forsterite (magnesium orthosilicate) in Pnma
functional: r2SCAN+rVV10
cohesive energy: 5.96 eV per atom

Heusler Ru2TiSn in Fm-3m
functional: r2SCAN+rVV10, corrected for spin-orbit coupling
ΔHf: -0.67 eV per atom

CsTmCdTe₃ in Cmcm, based on the r²SCAN-rVV10 crystal structure
functional: r2SCANh
remark: 4f levels left out
calculated band-gap energy: 2.36 eV
experiment: band gap = 2.01 eV (orthorhombic)

erbium chloride (ErCl₃) in C2/m
functional: PBE0
lattice parameter along the a axis: 6.874 Å
b: 11.906 Å
c-axis lattice parameter: 7.269 Å
lattice parameter β: 107.82 degrees

La₄Cu₆MnS₁₀ in P1̄
functional: RPBE
spin moment per Mn atom: 4.24 μ_B

Heusler Mn2VGa in Fm-3m
functional: PBE
spin moment per Mn atom: 1.39 μ_B
experiment: ordered moment = -1.28 μB (for Mn, 295 K, neutron diffraction at room temperature)

B20 osmium monosilicide
functional: rVV10
atomic volume: 14.1 Å³ per atom
experiment: volume = 13.22 Å³/atom (diffraction)

Sm₂Ti₂O₅S₂ in I4/mmm
functional: optB88-vdW
ΔHf: -3.14 eV per atom

Bi2O2Se in I4/mmm, on the r2SCAN structure
functional: G₀W₀@r2SCAN, plus r2SCAN's shift by spin-orbit coupling
calculated smallest direct band-gap energy Eg,dir: 1.69 eV

312 MAX phase Ti₃GeC₂
functional: vdW-DF-cx
C33: 346 GPa
C44: 144 GPa
C66: 138 GPa

zinc arsenide (Zn₃As₂) in P4₂/nmc
functional: revPBE
lattice parameter along the a axis: 8.513 Å
c-axis lattice parameter: 12.005 Å
experiment: a = 8.32, c = 11.76 Å (Zn3P2 type)

Dy2O3 in Ia-3
functional: r2SCANh
atomic volume: 14.8 Å³ per atom
experiment: volume = 15.01 Å³/atom (diffraction)